Crystal	Space group	System	Method	Result	observed
H7 Ti4	P4̄3m	-	DFT-r2SCAN	density 3.92 g/cc; energy relative to competing phases 2 meV per atom; cohesive energy 3.71 eV/atom; DOS at E_F 0.49 per eV per atom	-
Mn1 Nb1 Zn1	P6̄2m	-	DFT-r2SCAN	highest magnetic moment on any atom 3.34 Bohr magnetons; saturation magnetization 0.53 T; magnitude of the spin polarization at the Fermi level 36 %; E(lowest non-FM order) − E(FM) 69.2 meV per magnetic atom	-
Pt3Pb2Se2	R-3m	-	DFT-r2SCAN	total magnetic moment per atom 0.00 μ_B/atom	-
thallium arsenic selenide (Tl₃AsSe₃)	R3m	-	r2SCAN+rVV10	computed E_g^dir 0.74 eV	band gap 1.3 eV
Cs1 Hf1 O3 Tl1	P4/nmm	-	DFT-HSE06	enthalpy of formation -2.27 eV/atom	-
Cl2 F2 Ru1	Cmmm	-	r2SCAN+rVV10	density 4.01 g/cc; energy relative to competing phases -43 meV per atom; cohesive energy 3.63 eV/atom	-
double perovskite lanthanum nickel manganite	P2₁/c	-	r2SCAN+U	density 6.93 g/cc; energy relative to competing phases -49 meV per atom	-
VBrF	R-3m	-	r2SCAN+rVV10	computed energy gap 2.10 eV	-
Be8 Mn3 Ni5	I4/mmm	-	r2SCAN+rVV10	enthalpy of formation -0.31 eV/atom	-
Cs2 Cu2 S4 Sn1	C222	-	HSEsol	enthalpy of formation -0.80 eV/atom	-
Ga1 Pd2 Sn1	P2₁	-	DFT-r2SCAN	total magnetic moment per atom 0.00 μ_B/atom	-
Ba2 Co1 O3	C2/c	-	r2SCAN+U	enthalpy of formation -2.30 eV/atom	-
strontium nitride hydride (Sr₂NH)	R3̄m	-	r2SCANh	computed energy gap 2.72 eV	-
C1 P1 V3	Cmcm	-	DFT-r2SCAN	rigidity modulus 126 GPa; elastic modulus 321 GPa	-
Ti2MoB2	P4/mbm	-	DFT-r2SCAN	density 6.19 g/cc; energy relative to competing phases 21 meV per atom; cohesive energy 6.19 eV/atom; DOS at E_F 0.47 per eV per atom	-
Ba1 Ge1 Zn1	I4₁md	-	DFT-r2SCAN	enthalpy of formation -0.51 eV/atom	-
S-phase MgCuAl₂	-	-	DFT-r2SCAN	total magnetic moment per atom 0.00 μ_B/atom	-
As4 Ba3 Li4	Immm	-	HSEsol	computed energy gap 0.44 eV	-
perovskite MnVO₃	-	-	DFT-r2SCAN	mean atomic volume 10.7 Å³ per atom	-
Cl3 Cs1 Rb2	I4/mmm	-	r2SCAN+rVV10	density 3.03 g/cc; energy relative to competing phases 27 meV per atom; cohesive energy 3.34 eV/atom	-
inverse trirutile Cr2WO6	P42/mnm	-	DFT-HSE06	highest magnetic moment on any atom 2.43 Bohr magnetons; saturation magnetization 0.00 T; E(lowest non-FM order) − E(FM) -15 meV per magnetic atom	ordered moment 2.14 μB (for Cr, 4.2 K)
Ag1 Cd1 Cs1 P4	I4̄m2	-	HSEsol	total magnetic moment per atom 0.00 μ_B/atom	-
Ca3Si2B14	I4/mmm	no spin	DFT-r2SCAN	rigidity modulus 85 GPa; elastic modulus 213 GPa	-
La1 Rb1 Se2	R3̄m	-	r2SCAN+rVV10	density 4.72 g/cc; energy relative to competing phases -142 meV per atom; cohesive energy 4.70 eV/atom	-
CsCl-type YIn	-	(211) surface	DFT-r2SCAN	surface energy per unit area 1.02 J/m²	-
Lu1 O6 Pb2 Sb1	P2₁/c	-	r2SCANh	mean atomic volume 14.0 Å³ per atom	-
SiBCP	R3m	-	DFT-PBE	mean atomic volume 11.4 Å³ per atom	-
Cr1 Nb1 Si1	P6̄2m	nonmagnetic calculation	DFT-r2SCAN	density 6.90 g/cc; cohesive energy 5.31 eV/atom; DOS at E_F 0.535 per eV per atom	Cr1 Nb1 Si1 (Fe2P type, P-62m): density 6.6 g/cm³ (direct density measurement)
RbAgO2	Pmmm	-	DFT-r2SCAN	mean atomic volume 17.3 Å³ per atom	-
Tl3InCl6	Fm-3m	-	r2SCAN+rVV10	density 4.91 g/cc; energy relative to competing phases 112 meV per atom; cohesive energy 3.00 eV/atom	-
NaMgAs	P4/nmm	-	DFT-r2SCAN	mean atomic volume 22.9 Å³ per atom	volume 23.26 Å³/atom (diffraction)
TiGe2	I4/mmm	-	DFT-r2SCAN	computed energy gap 0.00 eV	TiGe2 (Fddd): band gap 0 eV (metallic, no gap)